Simulation summary

## Pb2 Se1 Te1 (space group R-3m)
DFT (PBE) results
mean atomic volume: 32.4 Å3/atom

## Cs2 I6 Pd1 (space group Fm-3m)
HSE06 hybrid DFT results
computed VBM–CBM gap: 0.49 eV

## Co3 Ni1 Si4 (space group R3), +1.5% isotropic strain within the (0001) plane
DFT (PBEsol) results
DOS within ~0.2 eV of EF: 0.404 states/eV per atom

## Ge2 O8 Pb1 Si1 (space group Cmm2)
r2SCAN meta-GGA results
CBM effective mass: 0.22 m_0

## Ge5 Si5 Ta2 W3 (space group Cm), ε = -3.6% along [010], all other strain components zero
DFT (PBEsol) results
DOS within ~0.4 eV of EF: 0.255 states/eV per atom
ΔE vs. the undeformed cell: 28.25 meV atom⁻¹
uniaxial stress (+ tensile, − compressive): -18.07 GPa

## Al2 Mg1 O4 (space group R3m)
rigid-ion Morse (force field) results
Voigt–Reuss–Hill shear modulus: 89.37 GPa
Young's modulus E in the Hill approximation: 235.3 GPa
structural energy difference relative to the Imma form: 35.86 meV atom⁻¹
experiment: Al2 Mg1 O4 (spinel, Fd-3m): shear modulus 110 GPa (298 K), Young's modulus 275 GPa (ceramic, 298 K, grain size 50-200 um)

## Cs2NaAgF6 (space group Fm-3m)
DFT (PBEsol) results
DOS within ~0.2 eV of EF: 0.930 states/eV per atom

## Fe2 O14 P4 Sr1 (space group P-1), -1.5% isotropic strain within the (001) plane
DFT (PBEsol) results
remark: not the ground state; doubtful
CBM effective mass: 6.53 m_0

## L12 Ni3Mn
PET-OMat-S (machine-learned potential) results
mean atomic volume: 11.2 Å3/atom
experiment: volume 11.60 Å³/atom (diffraction)

## Mg1 O2 Zn1 (space group P3m1), +1% isotropic strain within the (10-10) plane
PBE+D3 results
CBM effective mass: 0.25 m_0

## CuMnSb (space group I-4m2), +3% uniaxial strain along [110]
BLYP results
DOS within ~0.4 eV of EF: 0.376 states/eV per atom
maximum atom-resolved spin moment: 3.871 Bohr magnetons
experiment: unstrained CuMnSb (cubic half-Heusler, F-43m): ordered moment 3.9 μB (for Mn)

## WReSe4, sheet, +1.2% biaxial strain in its plane
r2SCAN meta-GGA results
DOS within ~0.2 eV of EF: 0.325 states/eV per atom
ΔE vs. the undeformed cell: 3.835 meV atom⁻¹
mean in-plane 2D stress (positive = tensile): 1.598 N/m

## Bi1 Cl1 Te1, 2D sheet, uniaxial ε = -0.8% along the shortest lattice translation
DFT (PBEsol) results
remark: doubtful
ionization potential: 5.83 eV

## Ca2 Nb1 O6 Sc1 (space group P4/mmm), cell parameters taken from Sr2ScNbO6
r2SCAN meta-GGA results
remark: doubtful
mh* (harmonic average over directions): 1.403 m_0

## Bi1 Pb1 Sb1 Te4 (space group I-4m2)
DFT (PBEsol) results
mean atomic volume: 34.4 Å3/atom

## Hf1 O4 Si1 (space group P-6m2)
r2SCAN+rVV10 results
remark: doubtful
mh* (harmonic average over directions): 2.109 m_0